Simulation summary

With PET-OMat-S (machine-learned potential), we obtain for tetragonal Ti$_{2}$Co (space group I4/mmm) an atomic volume of 14.3 A^3/atom. In the lab, Ti2Co (Fd-3m) shows a volume of 12.70 Å³/atom (diffraction).
Calculations on hexagonal VPtNi (space group P$\bar{6}$m2) with r2SCAN meta-GGA yield a formation energy of -0.36 eV atom⁻¹.
With MACE-MPA-0 (machine-learned potential), we obtain for Ti4RhIn (space group P4/mmm) an elastic stiffness coefficient c$_{44}$ of 83.48 GPa, an isotropic Poisson ratio (VRH) of 0.329, a longitudinal sound speed in the polycrystalline material of 5.365 km/s, a v$_{t}$ (polycrystal) of 2.708 km/s and an elastic Debye temperature θ$_{D}$ of 350.8 K.
Calculations on trigonal SP$_{2}$O$_{6}$F$_{2}$ (space group P$\bar{3}$) with rVV10 yield a bulk modulus of 32 GPa.